DFT results

PBEsol+D3(BJ) gives the (001) SrO$_2$ surface [Immm, no. 71] (9.7-Å-thick slab) an electron affinity of 1.41 eV. DFT-r2SCAN predicts that a substitutional hafnium impurity at the tantalum site ($\mathrm{Hf_{Ta}}$) in TaW$_6$Mo [P4/mmm, no. 123] (site fraction 1/4) has a lattice parameter a of 4.501 Å, a unit-cell edge length c of 6.374 Å, an average distance from the dopant site to its 8 nearest neighbors of 2.790 Å and an atomic volume change ΔΩ/Ω$_0$ of 0.378 %. DFT-HSE06 predicts that the (100) SrCaSi$_4$ surface [I$\bar{4}$m2, no. 119] (8.6-Å-thick slab) has a density of states within about 0.2 eV of the Fermi energy of 0.272 states/eV per atom. MACE-MPA-0 (machine-learned potential) gives Pd$_5$AgZn$_4$ [P4/mmm, no. 123] an E$_f$ of -0.48 eV per atom. r2SCAN+SOC predicts that GaAlPSb [Cm] has a hole effective mass m$_h$* harmonically averaged over directions of 0.259 mₑ. DFT-r2SCAN predicts that the (11$\bar{2}$0) Sc$_2$AsS surface [R$\bar{3}$m, no. 166] (13.1-Å-thick slab) has a surface energy per unit area of 1.28 J/m2. r2SCAN+rVV10 gives a neutral vacancy on the nitrogen sublattice ($\mathrm{V_{N}}$) (next to 3 In and 3 Y) in YSc$_3$In$_2$N$_6$ [P$\bar{3}$m1, no. 164] (pure-element reservoirs, 36-atom supercell) a formation enthalpy of 3.19 eV. DFT-r2SCAN gives a neutral C interstitial in BaMgAu [P-6m2] (24-atom cell) a greatest distance moved by any host atom of 0.286 Å. DFT-PBEsol gives CaAg$_2$In [P6$_3$/mmc, no. 194] a lowest optical phonon frequency at Γ (imaginary shown as negative) of 49.30 cm-1. DFT-HSE06 gives the (010) SnSiGe$_2$ surface [Pmc2$_1$, no. 26] (14.2 Å slab, dangling bonds saturated with H) an electron affinity of 3.62 eV. DFT-PBEsol gives the (10$\bar{1}$1) PtAg$_2$ surface [P$\bar{3}$m1, no. 164] (11.4-Å-thick slab) a work function φ of 4.75 eV. DFT-PBEsol predicts that the (010) Sr$_3$Cd$_2$P$_4$ surface [C2/m, no. 12] (4.3-Å-thick slab) has an electron affinity of 2.67 eV. SCAN gives the (110) MgSnSb$_2$ surface [I$\bar{4}$2d, no. 122] (9.2-Å-thick slab) (remark: doubtful: it includes the strain energy of another functional's geometry) a surface energy per unit area of 0.52 J/m2. vdW-DF3-opt2 gives AsP [R$\bar{3}$m, no. 166] a calculated energy gap of 0.00 eV. In the lab, AsP (alloy, Cmce) shows a band gap of 0.23 eV (FTIR absorption). BEEF-vdW gives a substitutional iron impurity at the cobalt site ($\mathrm{Fe_{Co}}$) in SrCo$_2$Al$_9$ [P6/mmm, no. 191] (site fraction 1/4) a ΔE$_{sub}$ of 0.52 eV. PBEsol+DMFT gives Rh2O3(II)-type Fe2O3 [Pbcn] a calculated energy gap of 4.00 eV. In the lab, Fe2O3 (hematite, R-3c) shows a band gap of 2.1 eV (n-type). MACE-MPA-0 (machine-learned potential) predicts that a neutral vacancy on the thallium sublattice ($\mathrm{V_{Tl}}$) (8-fold site) in Pd$_3$Tl$_2$Se$_2$ [R$\bar{3}$m, no. 166] (pure-element reservoirs, 28-atom supercell) has a formation enthalpy of 1.52 eV. HSEsol predicts that RbNaSe [P4/nmm, no. 129] has a calculated lowest direct band-gap energy E$_{dir}$ of 2.826 eV and a hole effective mass m$_h$* harmonically averaged over directions of 1.176 mₑ. SG4 gives a neutral Ba vacancy (site 2 of 2) in Ba3ScPb2O9 [P-3m1] (30-atom cell) a density of states within about 0.4 eV of the Fermi energy of 0.857 states/eV per atom. DFT-PBEsol gives the (110) Pt$_4$NiAg surface [P4/mmm, no. 123] (7.8-Å-thick slab) a work function φ of 5.41 eV. DFT-PBEsol predicts that the (111) Cs$_2$PoAt$_6$ surface [Fm$\bar{3}$m, no. 225] (6.9-Å-thick slab) has a surface energy per unit area of 0.07 J/m2. DFT-r2SCAN predicts that PtNi$_3$Zn$_4$ [Pmmm, no. 47] has a density of states within about 0.4 eV of the Fermi energy of 0.325 states/eV per atom. sX-LDA predicts that As substituting for Bi in In2PBi [I-42d] (1 in 8) (remark: doubtful: the k-points may have missed a band edge, or a crossing of bands) has a calculated occupied-unoccupied gap of 0.068 eV. DFT-r2SCAN predicts that a substitutional lithium impurity at the germanium site ($\mathrm{Li_{Ge}}$) (site 1 of 2) in GeS$_2$ [Fdd2, no. 43] (site fraction 1/12) has a ΔE$_{sub}$ of 1.99 eV. DFT-r2SCAN gives CaPb$_3$Ge$_2$O$_8$ [C2, no. 5] an E$_f$ of -1.83 eV per atom. DFT-HSE06 gives Pt substituting for Te in InSiTe3 [P-31m] (1 in 18) a calculated widest gap in the density of states around E$_F$ of 0.906 eV and a calculated occupied-unoccupied gap of 0.906 eV. SCAN+rVV10 gives a neutral vacancy on the copper sublattice ($\mathrm{V_{Cu}}$) (site 3 of 5) in LaCu$_{10}$In [Pmmm, no. 47] (calculated in a cell of 24 atoms) a density of states within about 0.4 eV of the Fermi energy of 0.387 states/eV per atom. DFT-r2SCAN predicts that a neutral vacancy on the iron sublattice ($\mathrm{V_{Fe}}$) (site 1 of 5) in MnFe$_8$Pt$_2$Pd [Pm, no. 6] (calculated in a cell of 24 atoms) (remark: not the ground state) has a density of states within about 0.4 eV of the Fermi energy of 0.723 states/eV per atom, a spin polarisation in the vicinity of the Fermi level of -58.44 %, a total spin magnetic moment of the cell of 53.3 μ_B and a maximum spin magnetic moment on a single atom of 3.538 μ_B. PBEsol+D3(BJ)-ATM predicts that the (001) NpSb surface [Fm$\bar{3}$m, no. 225] (15.3-Å-thick slab) has a total magnetic moment per atom of 1.97 μB/atom. MEAM (force field) predicts that MnFe$_2$Ni$_3$ [C2/m, no. 12] (remark: without LO-TO splitting) has a top zone-centre optical mode of 263 cm-1. DFT-PBEsol predicts that TaRuFeAl [F$\bar{4}$3m, no. 216] has an E$_f$ of -0.57 eV per atom. DFT-HSE06 predicts that the (100) Ga$_3$NPAs surface [Imm2, no. 44] (3.7-Å-thick slab) has an ionisation energy of 5.17 eV.